Simulation summary

crystal	symmetry	case	theory	remark	result	expt.
AlNbO₄ (010) surface	Pbcn	film 5.6 angstroms in thickness	GGA-PBEsol	-	electron affinity 3.5 eV	-
Y2CoGa8	P4/mmm	neutral Ga interstitial, 33-atom cell	GGA-PBE	doubtful: the result may have an error that comes from the set-up or the analysis	largest shift of a host atom 2.187 Å	-
NiAs-type CrSb (112̄0) surface	-	film 5.9 angstroms in thickness	GGA-PBE	-	magnetic moment 1.5 μB per atom	-
GeSb₂Se₄	R3m	nanosheet, thickness 1 layer	rev-vdW-DF2	-	cleavage energy 0.4 J/m²	-
LaPd₂Sb₂ (100) surface	P4/nmm	film 9.3 angstroms in thickness	DFT-LDA	-	work function 4.4 eV	-
fcc Cu (110) surface	-	film 19.3 angstroms in thickness	PBE+D3	doubtful: it includes the strain energy of another functional's geometry	surface energy 2.3 J/m²	Cu (Fm-3m): mean surface energy = 1.65 J/m²
perovskite LaLuO₃ (001) surface	-	film 11.6 angstroms in thickness	GGA-PBEsol	-	calculated band gap 3.0 eV	LaLuO3 (Pnma): optical gap = 5.6 eV (at an unstated temperature, on a single crystal)
BiSbSeTe₂ (010) surface	Cm	film 4.2 angstroms in thickness	PBE+D3	-	ionization energy 4.5 eV	-
MnP2O6	P-31m	-	GGA-PBEsol	-	calculated widest gap near the Fermi level 2.024 eV; calculated gap between filled and empty levels 2.024 eV	-
Hf₂SSe₂Te	-	niobium dopant on a hafnium site (next to 2 S, 2 Se and 2 Te) in a sheet, 25% Nb-doped	r2SCAN meta-GGA	doubtful	work function 4.9 eV	-
TiSiC2	P63mc	(11-20) surface, 8.1 Å film	GGA-PBEsol	-	ionization energy 4.3 eV	-
CuPt-ordered In₀.₅Ga₀.₅As (112̄0) surface	-	film 8.3 angstroms in thickness	HSE06 hybrid DFT	-	calculated band gap 1.7 eV	In0.5Ga0.5As (alloy): band gap = 0.8 eV (polycrystal, 100 K, direct, n = 5e16 to 2.5e18 cm-3, photoconductivity)
Au₂Hg₆S₃O	Pmm2	-	PBE+D3(BJ)	-	volume 23 Å³ per atom	-
Si3GeO8	Cmmm	neutral Si vacancy (site 1 of 2), 24-atom cell, from the pure elements	SevenNet-l3i5 (machine-learned potential)	-	formation energy 14.4 eV	-
TiAl	P-6m2	-	GGA-PBE	-	lattice constant a 2.880 Å; lattice constant c 4.645 Å; density 3.725 g/cm³; mean distance to the nearest neighbour 2.856 Å; shortest distance between two atoms 2.856 Å	TiAl (P4/mmm): density = 3.91 g/cm³
FePd (112̄0) surface	R3̄m	film 4.0 angstroms in thickness	MEAM (force field)	-	surface energy 2.0 J/m²	-
Nb₄P₄SeS₃	C2	-	SevenNet-0 (machine-learned potential)	-	volume 17 Å³ per atom	-
In₆Se₅S	Cm	nanosheet, thickness 1 layer	HSE06@PBE	-	calculated smallest direct gap 2.439 eV	-
β-FeB	Pnma	(001) surface, 9.9 Å film	rev-vdW-DF2	-	density of states within about 0.2 eV of the Fermi level 0.705 states/eV per atom; spin polarisation near the Fermi level -52.25 %; largest spin moment on one atom 1.988 μB	-
CoNiCu₂	Pmmm	-	DFT-LDA	-	magnetic moment 0.5 μB per atom	-
HfPtS₄	P2/m	nanosheet, 2L	PBE+D3(BJ)	-	electron affinity 5.1 eV	-
Li₄AuCuSb₂ (112̄0) surface	R3m	film 6.8 angstroms in thickness	GGA-PBEsol	-	surface energy 0.6 J/m²	-
LaIrSi3	I4mm	-	SCAN	-	density of states within about 0.4 eV of the Fermi level 0.294 states/eV per atom	-
FeSe	P4/nmm	Sb substituting for Se, 25% Sb	LDA (VWN)	doubtful: the cells may be in different spin or electronic states, so their differences needn't come from the stated change	density of states within about 0.4 eV of the Fermi level 1.012 states/eV per atom; spin polarisation near the Fermi level -28.92 %; net spin moment of the cell 2.086 μB; largest spin moment on one atom 0.575 μB	-
In₂AlP₂Sb (010) surface	Imm2	film 4.3 angstroms in thickness	DFT-LDA	-	electron affinity 3.8 eV	-
Ti₃Cu₂Al	Pmmn	-	PET-OMat-S (machine-learned potential)	-	formation energy -0.2 eV per atom	-
Li₂AuCd	Fm3̄m	neutral cadmium-on-gold antisite, 32 atoms/cell	LAK	-	density of states within about 0.4 eV of the Fermi level 0.299 states/eV per atom	-
KLaTi₂O₆	I4̄2m	-	GGA-PBEsol	doubtful	electron effective mass 1.02 electron masses	-
SrCa₂F₆ (110) surface	Immm	film 9.8 angstroms in thickness	PBE+D3(BJ)	-	electron affinity 1.3 eV	-
Mo₃ReS₇Te	P3m1	neutral sulfur vacancy (site 6 of 7), 36-atom simulation cell, with respect to the elemental phases	rVV10	-	formation energy 3.0 eV	-
GeBiSbTe₄	-	neutral tellurium vacancy (next to 3 Bi) in a sheet, 28 atoms/cell	HSE06@PBE	-	calculated widest gap near the Fermi level 0.649 eV; calculated gap between filled and empty levels 0.649 eV	-
TiCoNi₂Al₂ (010) surface	Amm2	film 4.1 angstroms in thickness	GGA-PBEsol	-	mean distance to the nearest neighbour 2.425 Å; distance between the film's outermost nuclei 2.373 Å; shortest distance between two atoms 2.364 Å	-